Calculations on WRu2Al in Fm-3m with DFT-PBEsol yield a D(E) averaged from about 0.2 eV below to about 0.2 eV above EF of 0.982 states/eV per atom and a mean carrier speed at the Fermi energy of 2.579 10⁵ m/s.

Calculations on AlB2-type MgB2 in P6/mmm with DFT (r2SCAN) yield a D(E) averaged from about 0.2 eV below to about 0.2 eV above EF of 0.218 states/eV per atom and a mean carrier speed at the Fermi energy of 8.757 10⁵ m/s.

With SevenNet-l3i5 (machine-learned potential), we obtain for ordered AlP0.5As0.5 in P3m1 (-1.6% uniaxial strain parallel to [0001]) a mean atomic volume of 21.9 Å3/atom.

With DFT-PBE, we obtain for HoFe6Ga6 in Immm a mean atomic volume of 14.2 Å3/atom.

With DFT (r2SCAN), we obtain for strontium zirconate in P4mm a computed band-gap energy of 3.93 eV.

Calculations on YIn2N3 in P-3m1 with PW91 yield a computed minimum direct band gap of 0.794 eV.

Calculations on Mg2ZnO3 in I4/mmm (+1.6% (001) biaxial strain) with SevenNet-0 (machine-learned potential) yield an elastic strain energy of 3.827 meV atom⁻¹ and a direction-averaged in-plane stress σip (positive for tension) of 3.804 GPa.

Calculations on TaNbGa6 in P4/mmm (+3% biaxial strain in the (001) plane) with DFT (LDA) yield a D(E) averaged from about 0.2 eV below to about 0.2 eV above EF of 0.219 states/eV per atom.

Calculations on ordered Ta0.5Nb0.5N in Cm with MACE-MPA-0 (machine-learned potential) yield a heat of formation of -1.09 eV/atom.

With DFT-PBEsol, we obtain for spinel lithium zinc niobate (+1% (100) biaxial strain) a mean atomic volume of 11.1 Å3/atom. Experiment gives unstrained LiZnNbO4 (P4122) a volume of 11.07 Å³/atom (293 K, diffraction).

With rev-vdW-DF2, we obtain for GeBiSb3Te7 in P3m1 (+1.5% (0001) biaxial strain) a mean atomic volume of 32.5 Å3/atom.

Calculations on Hf3ZrS6Se2 in Cm with MACE-MPA-0+D3(BJ) (machine-learned potential) yield a mean atomic volume of 22.3 Å3/atom.

Calculations on TeTiO4 in Cmmm with SevenNet-l3i5 (machine-learned potential) yield a heat of formation of -1.88 eV/atom.

With HSE03, we obtain for a freestanding sheet of BiSbSeTe2 (remark: doubtful) an electron affinity χ of 4.45 eV.

Calculations on ordered Si0.5Ge0.5 in P63/mmc with PET-OMat-S (machine-learned potential) yield a structural energy difference relative to the I-4m2 form of 370.2 meV atom⁻¹.

Calculations on MgCd2ZnTe4 in Cm (+0.5% uniaxial strain along [001]) with DFT-PBE yield a largest Zn–ligand distance in the first coordination shell of 2.735 Å and a mean strain normal to the load axis of -0.157 %.